Calculated properties

According to optB88-vdW, NbIr (P4/mmm) has an average volume per atom of 16 Å^3/atom. When it is measured, the volume is 15.68 Å³/atom (diffraction).
According to r2SCANh, CoCO3 (cobalt(II) carbonate) (R-3c) has an average volume per atom of 9 Å^3/atom. When it is measured, the volume is 9.39 Å³/atom (diffraction).
According to GGA-PBEsol, Ni2ZrAl (Fm-3m) has an average volume per atom of 14 Å^3/atom.
At the MACE-MPA-0 (a learned potential that was trained on PBE), at its own relaxed structure and not DFT's level, AlB2-type tantalum diboride shows an average volume per atom of 9 Å^3/atom. In the lab, TaB2 (P6/mmm) shows a volume of 8.93 Å³/atom (diffraction).
According to HSEsol, Heusler alloy Ru2TiGe has an average volume per atom of 13 Å^3/atom.
According to revPBE+D3, Pd2ZrSn (Fm-3m) has an average volume per atom of 17 Å^3/atom.
At the BEEF-vdW level, H3PO4 (phosphoric acid) (P21/c) shows an average volume per atom of 11 Å^3/atom. In experiments on it, the volume is 8.77 Å³/atom (295 K, diffraction).
At the SCAN level, CsSbS2 (P21/c) shows an average volume per atom of 33 Å^3/atom. When it is measured, the volume is 32.64 Å³/atom (diffraction).
At the BLYP level, delta′-LiAl3 (Pm-3m) shows an average volume per atom of 17 Å^3/atom.
According to HSE06 hybrid DFT, L12 LaPd3 (Pm-3m) has an average volume per atom of 19 Å^3/atom. Experiment gives LaPd3 (Pm-3m) a volume of 18.85 Å³/atom (diffraction).
At the r2SCAN+D4 level, K3Cu3Th2S7 (Cmcm) shows an average volume per atom of 23 Å^3/atom. Experimentally, K3Cu3Th2S7 (Pbcn) has a volume of 23.32 Å³/atom (273 K, diffraction).
According to r2SCANh, rock-salt calcium sulphide (Fm-3m) has an average volume per atom of 23 Å^3/atom. Measurements on it find a volume of 23.03 Å³/atom (diffraction).